First-principles data

Task: estimate the HSE06 hybrid DFT result for the (110) surface plane of Ag-Cu compound Ag$_4$Cu [P4/nmm, No. 129] (8.1 Å film) (remark: doubtful).
Answer: average DOS within approximately ±0.2 eV of the Fermi level 0.198 states/eV per atom

Task: estimate the HSE06 hybrid DFT result for a Bi dopant on a Nb site in NbVO$_5$ (niobium vanadium oxide) [Pnma, No. 62] (1 in 4).
Answer: energy of substitution 7.99 eV

Q: What does Hartree-Fock give for Cr substituting for Ge in α-GeTe [R3m] (12.5% Cr)?
A: The total spin magnetic moment of the cell is 4 μ_B and the largest single-site spin moment (m$_{max}$) is 4.255 μ_B.

Task: estimate the r2SCAN meta-GGA result for the (11-20) surface plane of Co-Cu-In compound CoCu$_3$In$_6$ [P3m1, No. 156] (6.7 Å film).
Answer: avg. NN distance r$_{NN}$ 2.630 Å, distance between the top and bottom atomic planes of the slab 5.034 Å and shortest nearest-neighbor distance 2.537 Å

Task: estimate the r2SCAN meta-GGA result for neutral Mn on the Sb site in Hf$_5$MnSb$_2$ (hafnium manganese antimonide) [C2/c, No. 15] (32-atom cell) (remark: doubtful).
Answer: total spin magnetic moment of the cell 7.918 μ_B

Task: estimate the DFT (PBEsol) result for the (110) surface plane of Sc$_2$SbTe [P4/mmm, No. 123] (14.5 Å film).
Answer: average DOS within approximately ±0.2 eV of the Fermi level 0.516 states/eV per atom

Task: estimate the DFT (PBEsol) result for neutral interstitial H in MgZrGe$_2$O$_7$ [C2, No. 5] (33-atom cell).
Answer: total spin magnetic moment of the cell 1 μ_B

Q: What does HISS give for Mo$_4$AlS$_8$ (molybdenum aluminum sulfide) [I-4m2, No. 119]?
A: The net magnetic moment μ is 0.08 μB/atom.

Task: estimate the HISS result for Fe$_2$AlB$_2$ (iron aluminum boride) [P4/mbm, No. 127].
Answer: calculated electronic band gap 0.00 eV
As measured, Fe2AlB2 (Cmmm) has a band gap of 0 eV (metallic, no gap).

Task: estimate the DFT (PBEsol) result for a Cd dopant on a Mn site (next to 4 Mn and 4 Si) in Heusler-type trimanganese silicide (1 in 24) (remark: doubtful).
Answer: average DOS within approximately ±0.4 eV of the Fermi level 0.901 states/eV per atom, degree of spin polarisation around E$_F$ 53.33 %, total spin magnetic moment of the cell 12.04 μ_B and largest single-site spin moment (m$_{max}$) 2.265 μ_B

Task: estimate the DFT (PBEsol) result for the Mg-Pt-Al compound Mg$_2$PtAl [P6$_3$/mmc, No. 194].
Answer: lowest Γ-point phonon frequency excluding acoustic modes (imaginary reported as negative) 73.28 cm⁻¹

Q: What does HSE06 hybrid DFT give for a N dopant on a P site in SrCaMgPAs [Cmc2$_1$, No. 36] (1 in 6)?
A: The unit-cell parameter a is 4.256 Å, the b-axis lattice constant is 16.38 Å, the cell length c is 7.282 Å, the ⟨d⟩ from the doped site to its 6 NNs is 2.658 Å and the relative change in volume per atom is -2.432 %.

Q: What does r²SCAN-L give for ScTi$_7$In$_2$C$_4$P$_2$ [Aem2, No. 39] (far pair)?
A: The average DOS within approximately ±0.4 eV of the Fermi level is 0.505 states/eV per atom.

Task: estimate the r2SCAN meta-GGA result for wurtzite cadmium oxide [P6$_3$mc, No. 186].
Answer: elastic stiffness c44 19.57 GPa, Poisson's ratio (Voigt–Reuss–Hill average) 0.427, polycrystalline P-wave velocity 4.292 km s⁻¹, aggregate shear-wave velocity V$_S$ 1.530 km s⁻¹ and Θ$_D$ (elastic) 204.3 K
Measurements on CdO (NaCl type, Fm-3m) find a Debye temperature of 255 K (298 K, diffraction, X-ray Debye-Waller factors).

Task: estimate the HSE06 hybrid DFT result for neutral Mg on the Zn site (site 1 of 5) in Mg$_3$Zn$_5$S$_7$Se [P3m1, No. 156] (48-atom cell).
Answer: calculated largest gap near E$_F$ 2.976 eV and calculated E$_{gap}$ (HOMO-LUMO) 2.976 eV

Task: estimate the SevenNet-0 (machine-learned potential) result for La$_2$Al$_2$Pb$_3$Ge (lanthanum aluminum lead germanide) [P3m1, No. 156].
Answer: Hill shear modulus 7.06 GPa, Hill-averaged Young's modulus 20.08 GPa, ω$_{max}$(Γ) of the simulation cell 232.7 cm⁻¹, mixing enthalpy with respect to P-3m1 LaAlGe$_2$ and P-3m1 LaAlPb$_2$ 55.13 meV atom⁻¹, Poisson's ratio (Voigt–Reuss–Hill average) 0.422 and polycrystalline P-wave velocity 2.646 km s⁻¹

Task: estimate the r²SCAN+SOC result for a neutral Zn-on-V antisite in VZn3Ga3 [R-3m] (28-atom cell, from the pure elements).
Answer: formation energy E$_f$ 2.75 eV

Q: What does HSE06 hybrid DFT give for a P dopant on a Se site in Rb$_2$Cd$_2$OSe$_2$ [C2/m, No. 12] (1 in 8) (remark: doubtful: it includes the strain energy of another functional's geometry)?
A: The energy of substitution is 2.72 eV.

Task: estimate the DFT (PBEsol) result for the (010) surface plane of CsRb$_2$LaF$_6$ (cesium rubidium lanthanum fluoride) [C2/m, No. 12] (10.5 Å film).
Answer: electron affinity χ 1.92 eV

Task: estimate the optB88-vdW result for the (110) surface plane of Sr-Ca-Zn compound Sr$_3$CaZn$_2$ [P4/mmm, No. 123] (8.2 Å film).
Answer: WF 1.44 eV

Task: estimate the r²SCAN+D3(BJ) result for the Sr-Ag-Zn compound SrAgZn [P-62m, No. 189].
Answer: volume per atom 24.0 A^3/atom

Q: What does r2SCAN meta-GGA give for the (110) surface plane of Ti-Co-Zn compound Ti$_2$CoZn [P4/mmm, No. 123] (6.3 Å film)?
A: The avg. NN distance r$_{NN}$ is 2.546 Å, the distance between the top and bottom atomic planes of the slab is 4.368 Å and the shortest nearest-neighbor distance is 2.416 Å.

Q: What does HISS give for bromine incorporated on the sulfur sublattice (Br_S) (next to 2 Th) in ThCs2H2S4 [P-1, #2] (substitution level 1/16) (remark: doubtful)?
A: The calculated largest gap near E$_F$ is 3.693 eV, the total spin magnetic moment of the cell is 0.500 μ_B and the largest single-site spin moment (m$_{max}$) is 0.077 μ_B.

Q: What does HSE06 hybrid DFT give for an Au dopant on a Si site in orthorhombic zinc silicon nitride [Pna2$_1$, No. 33] (1 in 8)?
A: The energy of substitution is 10.42 eV.